First-principles data

With MACE-MPA-0 (machine-learned potential), we obtain for CdHgZnS3 in P3m1 a cell volume per atom of 24.5 Å³/atom.
With DFT (PBEsol), we obtain for ordered AlP0.4As0.2Sb0.4 in Imm2, no. 44 (remark: doubtful: it relaxed to a cell whose proportions differ from the given one's by over 8%) a cell volume per atom of 24.2 Å³/atom.
With HSE06 hybrid DFT, we obtain for TaMnNiRh in I-4m2 (remark: doubtful: it relaxed to a cell whose proportions differ from the given one's by over 8%) a cell volume per atom of 14.2 Å³/atom.
With r2SCAN meta-GGA, we obtain for ordered Ag2Cd0.5Hg0.5SnS2Se2 in P1, no. 1 (at a pressure of 3 GPa) a cell volume per atom of 24.6 Å³/atom.
With PBEsol+D3(BJ), we obtain for calcium tin oxide (Ca2SnO4) in Pbam, no. 55 (+3% isotropic strain within the (010) plane) a cell volume per atom of 13.2 Å³/atom. In the lab, unstrained Ca2SnO4 (Pbam) shows a volume of 13.02 Å³/atom (diffraction).
Calculations on Cs2SnPbSe6 in P1 (-1% biaxial strain in the (001) plane) with r2SCAN meta-GGA yield a cell volume per atom of 36.5 Å³/atom.
Calculations on magnesium technetium fluoride (MgTcF6) in R-3, no. 148 (at a pressure of 5 GPa) with PET-MAD-S 1.6 (machine-learned potential) yield a cell volume per atom of 11.1 Å³/atom.
Calculations on P2-NaCoO2 in P63/mmc with LDA+U yield a cell volume per atom of 9.0 Å³/atom.
With DFT (PBEsol), we obtain for AgScSiSe4 in I-4, no. 82 a cell volume per atom of 24.8 Å³/atom.
Calculations on HfSeH2 in R3m, no. 160 with DFT (PBEsol) yield a cell volume per atom of 11.6 Å³/atom.
Calculations on Sr5Bi2OTe in P4/mmm (at 3 GPa) with PET-OMat-S (machine-learned potential) yield a cell volume per atom of 31.7 Å³/atom.
With HISS, we obtain for HfZr2Ru4Ge2Si2 in Immm a cell volume per atom of 15.6 Å³/atom.
With vdW-DF3-opt1, we obtain for WCoGe in Pnma a cell volume per atom of 13.1 Å³/atom.
With HSE06+D3, we obtain for C10H8N2 in P21/c, no. 14 a cell volume per atom of 10.5 Å³/atom. Experiment gives it a volume of 10.67 Å³/atom (100 K, diffraction).
With SevenNet-l3i5 (machine-learned potential), we obtain for Sc6O3N2 in C2/m, no. 12 a cell volume per atom of 12.5 Å³/atom.
With DFT (PBEsol), we obtain for ordered BaSn0.5Ge0.5O3 in P4/mmm, no. 123 a cell volume per atom of 13.0 Å³/atom.
Calculations on Ti3Mn8Al intermetallic in P3m1, no. 156 with MACE-MPA-0 (machine-learned potential) yield a cell volume per atom of 12.5 Å³/atom.
Calculations on In2NP in P3m1, no. 156 (P3m1 site ordering, fraction of unlike pairs = 50%) with DFT (PBEsol) yield a cell volume per atom of 20.0 Å³/atom.
With DFT (PBEsol), we obtain for RuCu4Al5 intermetallic in C2/m, no. 12 a cell volume per atom of 13.9 Å³/atom.
Calculations on ZnHgSSe in P3m1 (-4.5% biaxial strain in the (10-10) plane) with Stillinger-Weber (force field) yield a cell volume per atom of 22.8 Å³/atom.
Calculations on W3Ti2Si2C7 in R3m, no. 160 (uniaxial strain ∥ [0001]: -2%) with DFT (PBEsol) yield a cell volume per atom of 12.0 Å³/atom.
Calculations on Ga4AlBAs6 in P3m1, no. 156 with DFT (PBEsol) yield a cell volume per atom of 21.5 Å³/atom.
With PET-MAD-S 1.6 (machine-learned potential), we obtain for La4CSeS in Imma a cell volume per atom of 28.9 Å³/atom.
Calculations on ordered Cd0.5Zn0.5Se0.25Te0.75 in Fmm2, no. 42 (Fmm2-type ordering) with HSE06 hybrid DFT yield a cell volume per atom of 30.4 Å³/atom.